Computed values

At the DFT-HSE06 level, zircon-type dysprosium vanadate (remark: 4f levels left out) shows a computed band gap of 4.59 eV. In experiments on it, the optical gap is 3.72 eV (roughly, at an unstated temperature, by diffuse reflectance, on a polycrystal).